Calculated properties

InGa2AlO6 (Cm), +1.6% biaxial strain in the (001) plane, other dimensions held by GGA-PBE (remark: doubtful) => hole mass (harmonic mean over directions) 1.891 m_e
BaHfO2 (R3m) by GGA-PBE (remark: doubtful) => density of states within about 0.2 eV of the Fermi level 0.235 states/eV per atom
In3Ga3WO12 (R3), biaxial ε∥ = +1%, (0001) plane by r²SCAN+rVV10 => calculated band gap 2.74 eV
FeB2N3 (R32) by rev-vdW-DF2 => volume 9.0 Å³ per atom
Ta8Nb2C5 (C2/m), +4.5% [100] uniaxial strain by GGA-PBEsol => density of states within about 0.4 eV of the Fermi level 0.364 states/eV per atom, energy relative to the unstrained cell 30.27 meV/atom, uniaxial stress, positive in tension 12.52 GPa
Hf5Ge3 (P63/mcm) by GGA-PBE => density of states within about 0.4 eV of the Fermi level 0.515 states/eV per atom
beta-Sn3N4 by RPBE (remark: doubtful: it includes the strain energy of another functional's geometry) => energy of formation 0.48 eV per atom
PbSn4S5 (I4/mmm), biaxial ε∥ = +1.5%, (001) plane by GGA-PBEsol => strain normal to the (001) plane -0.300 %
ScAlNb2O8 (C222), biaxial ε∥ = +3.6%, (010) plane by GGA-PBEsol => energy relative to the unstrained cell 29.76 meV/atom, mean in-plane stress, positive in tension 10.91 GPa
Co2PdNi (P-6m2) by RPBE => net moment 1.17 μB per atom
ZrMoN2 (R-3m), at 5 GPa by GGA-PBE => density of states within about 0.2 eV of the Fermi level 0.510 states/eV per atom, mean Fermi velocity 4.989 10⁵ m/s
InBiFe2O6 (R3) by CHGNet 0.3.0 (machine-learned potential) (remark: without LO-TO splitting) => top optical phonon 544 cm⁻¹
WTi3C4 (R-3m), biaxial ε∥ = -2%, (0001) plane by GGA-PBEsol => volume 9.7 Å³ per atom
YI (P-3m1) by LDA => calculated band gap 0.00 eV
Sc2InGa3N6 (Pm), biaxial ε∥ = +0.75%, (010) plane by GGA-PBEsol => mean electron mass 0.22 electron masses
PbSb2O6 (P-31m), +2.4% biaxial strain in the (10-10) plane, other dimensions held by HSE06@PBE => calculated band gap 3.25 eV [measured: PbSb2O6 (P-31m): optical gap 3.54 eV (taking the edge as indirect, at an unstated temperature, by diffuse reflectance, on a powder)]
NiVS4 (P-6m2) by LDA (remark: doubtful: it includes the strain energy of another functional's geometry) => energy of formation -0.69 eV per atom
CdZnGa4O8 (F-43m), biaxial ε∥ = -2.4%, (110) plane by LDA => calculated smallest direct gap 1.986 eV
15R-ZnS by rev-vdW-DF2 (remark: doubtful: it includes the strain energy of another functional's geometry) => energy relative to the P63mc (form 1) structure 0.21 meV/atom
Fe3Co2Pt7 (P-4m2) by GGA-PBEsol => density of states within about 0.4 eV of the Fermi level 0.865 states/eV per atom, spin polarisation near the Fermi level -35.67 %, largest spin moment on one atom 3.053 μB
Ca5As3H (P63/mcm) by LDA => calculated smallest direct gap 0.384 eV
CuPt-ordered InGaSb2, biaxial ε∥ = +2.4%, (0001) plane by GGA-PBE => lowest optical phonon at the zone centre (negative if imaginary) 36.84 cm⁻¹
In2GaAlSe6 (P-6m2) by GGA-PBE (remark: doubtful: it includes the strain energy of another functional's geometry) => energy of formation -0.44 eV per atom
K2HgTiTe4 (I-42m), biaxial ε∥ = -1.5%, (001) plane by GGA-PBE => volume 33.9 Å³ per atom
Co2AgCu2 (R-3m) by vdW-DF (remark: doubtful: it includes the strain energy of another functional's geometry) => energy of formation 0.24 eV per atom
CoRuAl2 (P4/mmm), -3% uniaxial strain along [001] by GGA-PBEsol => volume 12.2 Å³ per atom
ThOs2B2 (Fddd), +1.5% (010) biaxial strain, out-of-plane dimension fixed by r²SCAN (remark: without LO-TO splitting) => top optical phonon 757 cm⁻¹
PdCo2 (Immm) by GGA-PBEsol => density 10.40 g/cm³, mean distance to the nearest neighbour 2.486 Å, lattice constant a 2.588 Å, lattice constant b 3.494 Å, lattice constant c 7.917 Å, mean distance from the Co site to its 12 nearest neighbours 2.561 Å
Ca2ZrTiO6 (Fm-3m) by GGA-PBE => density 4.059 g/cm³, mean distance to the nearest neighbour 2.137 Å, lattice constant a 8.020 Å, mean distance from the Ca site to its 12 nearest neighbours 2.836 Å
Mo2SeTe3 (P3m1) by r²SCAN (remark: doubtful: it includes the strain energy of another functional's geometry) => energy of formation -0.41 eV per atom
Ba2Ta2O7 (Imma), biaxial ε∥ = +1.5%, (010) plane by GGA-PBE => calculated band gap 2.97 eV
3C-SiC, -1% [001] uniaxial strain by GGA-PBE => hole mass (harmonic mean over directions) 0.490 m_e, energy relative to the unstrained cell 1.058 meV/atom, uniaxial stress, positive in tension -3.152 GPa [measured: unstrained SiC (3C, F-43m): hole mass 0.45 m_e]